DFT (r2SCAN) gives Ag<sub>2</sub>GeNiS<sub>4</sub> in I-4 a largest spin moment on one atom of 1.234 μB. hybrid DFT (HSE06) predicts that Cs<sub>2</sub>CuF<sub>6</sub>K double perovskite (biaxially strained by -0.8% in the (111) plane) has a largest spin moment on one atom of 1.302 μB, an energy relative to the unstrained cell of 0.431 meV/atom and a mean in-plane stress, positive in tension of -0.478 GPa. SOGGA predicts that the lithium yttrium ruthenium oxide LiY<sub>2</sub>RuO<sub>6</sub> in P2<sub>1</sub>/c (remark: not the ground state) has a largest spin moment on one atom of 1.908 μB. DFT (r2SCAN) predicts that the rubidium chromium sulfide RbCrS<sub>2</sub> in R3m (biaxially strained by -2% in the (10-10) plane) has a largest spin moment on one atom of 2.959 μB, an energy relative to the unstrained cell of 7.039 meV/atom and a mean in-plane stress, positive in tension of -2.671 GPa. Experiment gives CrGeTe3 (R-3) an ordered moment of 3 μB (layered van der Waals crystal, ferromagnetic, single crystal, for Cr, 10 K, magnetization). optB88-vdW gives CrGeTe<sub>3</sub> in R-3 a largest spin moment on one atom of 3.101 μB. rev-vdW-DF2 gives the magnesium vanadium telluride MgV<sub>2</sub>Te<sub>4</sub> in C2/m a largest spin moment on one atom of 1.983 μB. PBEsol+SOC gives Na3MnH6 in R-3 a largest spin moment on one atom of 2.096 μB and a largest orbital moment on one atom, in size of 0.055 μB. DD-PBE0 predicts that FrMnCl3 in P63/mmc (remark: not the ground state) has a largest spin moment on one atom of 4.642 μB. DFT (r2SCAN) gives the rubidium iridium fluoride RbIrF<sub>6</sub> in R-3m (lattice parameters set to KIrF<sub>6</sub> values) a largest spin moment on one atom of 1.062 μB. DFT (r2SCAN) predicts that the gadolinium scandium oxide GdScO<sub>2</sub> in R-3m (P = 12 GPa) has a largest spin moment on one atom of 6.901 μB. LDA (VWN) gives the lanthanum indium iron oxide La<sub>2</sub>InFeO<sub>6</sub> in R-3 (remark: not the ground state) a largest spin moment on one atom of 3.901 μB. DFT (r2SCAN) predicts that the cadmium manganese sulfide Cd<sub>2</sub>MnS<sub>3</sub> in P6<sub>3</sub>mc (lattice parameters set to Cd<sub>2</sub>ZnS<sub>3</sub> values) has a largest spin moment on one atom of 4.394 μB. B3LYP predicts that NiSnO3 in R-3 (-2.25% uniaxial strain along [11-20]) has a largest spin moment on one atom of 1.725 μB, an energy relative to the unstrained cell of 4.022 meV/atom and a uniaxial stress, positive in tension of -4.964 GPa. LDA+U gives Sr2Mn2OTe2F2 in I4/mmm (-1.5% uniaxial strain along [110], other dimensions held) a largest spin moment on one atom of 4.469 μB. OFR2 gives FeC2N2SeS in Cm (remark: not the ground state) a largest spin moment on one atom of 3.408 μB. DFT (PBEsol) predicts that the barium ruthenium indium oxide Ba<sub>2</sub>RuInO<sub>6</sub> in Fm-3m (biaxially strained by +1% in the (111) plane) (remark: not the ground state) has a largest spin moment on one atom of 1.622 μB, an energy relative to the unstrained cell of 2.276 meV/atom and a mean in-plane stress, positive in tension of 2.644 GPa. DFT (PBEsol) gives intermetallic VGaFe<sub>2</sub> in P4/mmm (lattice parameters set to VGaRu<sub>2</sub> values) a largest spin moment on one atom of 0.000 μB. hybrid DFT (HSE06) predicts that the francium molybdenum silver chloride Fr<sub>2</sub>MoAgCl<sub>6</sub> in Fm-3m (lattice parameters set to Fr<sub>2</sub>MoAgBr<sub>6</sub> values) has a largest spin moment on one atom of 2.375 μB. Experimentally, Ba2LaRuO6 (P-1) has an ordered moment of 1.96 μB (powder, for Ru, neutron diffraction). AM05 gives Ba2LaRuO6 in P-1 (remark: not the ground state) a largest spin moment on one atom of 1.940 μB. HSE06+D3(BJ) predicts that ErHAt2 in P63/mmc has a largest spin moment on one atom of 2.980 μB. Measurements on unstrained Ni2O6SbSc (R3) find an ordered moment of 1.72 μB (for Ni, 4 K, neutron powder diffraction). DFT (PBEsol) gives Ni<sub>2</sub>O<sub>6</sub>SbSc in R3 (biaxially strained by -0.5% in the (11-20) plane) (remark: not the ground state) a largest spin moment on one atom of 1.567 μB, an energy relative to the unstrained cell of 0.480 meV/atom and a mean in-plane stress, positive in tension of -1.440 GPa. TASK predicts that BaFeO<sub>6</sub>Se in P312 has a largest spin moment on one atom of 2.024 μB. mBJ gives the zinc chromium fluoride ZnCrF<sub>6</sub> in R-3 (under uniaxial strain of +2.4% in the [0001] direction, other dimensions fixed) a largest spin moment on one atom of 1.598 μB. DFT (PBEsol) gives the nickel tin fluoride NiSnF<sub>6</sub> in R-3 (P = 5 GPa) a largest spin moment on one atom of 1.678 μB. DFT (LDA) predicts that the calcium iron oxide Ca<sub>2</sub>FeO<sub>3</sub> in Immm (remark: doubtful) has a largest spin moment on one atom of 2.090 μB. Hartree-Fock gives alpha-O (P = 3 GPa) a largest spin moment on one atom of 0.731 μB. DFT (PBEsol) predicts that La<sub>2</sub>Mn<sub>2</sub>O<sub>3</sub>Te<sub>2</sub> in I4/mmm (biaxially strained by -2.4% in the (100) plane) (remark: doubtful: the result may have an error that comes from the set-up or the analysis) has a largest spin moment on one atom of 3.707 μB. r2SCAN+SOC predicts that K2MnF2Cl4 in I4/mmm has a largest spin moment on one atom of 2.940 μB and a largest orbital moment on one atom, in size of 0.000 μB. B3PW91 gives the manganese selenide MnSe in Pmc2<sub>1</sub> (lattice parameters set to MnS values) a largest spin moment on one atom of 4.201 μB. hybrid DFT (HSE06) gives the barium cobalt fluoride BaCo<sub>2</sub>F<sub>6</sub> in P-31m (under uniaxial strain of +1.6% in the [11-20] direction) a largest spin moment on one atom of 2.742 μB, an energy relative to the unstrained cell of 0.650 meV/atom and a uniaxial stress, positive in tension of 0.842 GPa. As measured, MnO2 (rutile, P42/mnm) has an ordered moment of 2.34 μB (for Mn, neutron scattering). BEEF-vdW predicts that 1T-MnO<sub>2</sub> has a largest spin moment on one atom of 2.895 μB. PBE0-1/3 gives Cl<sub>3</sub>FRb<sub>2</sub>V in Immm (under uniaxial strain of +2.4% in the [001] direction) (remark: not the ground state) a largest spin moment on one atom of 2.696 μB.